Formula & Space group & System & Method & Incompressibility [GPa] & experimental value \\
\hline
P$_2$RhSc$_6$ & P$\bar{6}$2m & - & PET-OMat-S (machine-learned potential) & 86 & - \\
CaGaNi$_2$ & R$\bar{3}$m & - & PBEsol & 75 & - \\
Zn2SnS4 & I-4 & - & LDA & 50 & - \\
LaVO4 & I41/a & started as C2/c & PBEsol & 136 & LaVO4 (P21/c): bulk modulus = 106 GPa (equation of state) \\
BaBiSe$_3$ & Imma & - & HSE06 & 44 & - \\
AlAsO$_4$ (aluminum arsenate) & Cmmm & - & PET-OMAD-S (machine-learned potential) & 217 & AlAsO4 (low-quartz type, P3121): bulk modulus = 36 GPa (single crystal, single-crystal X-ray diffraction in diamond-anvil cell) \\
CuGe$_2$Ta & P4/nmm & - & HSE06 & 159 & - \\
AuLaYZn & P4mm & - & MACE-MPA-0 (machine-learned potential) & 59 & - \\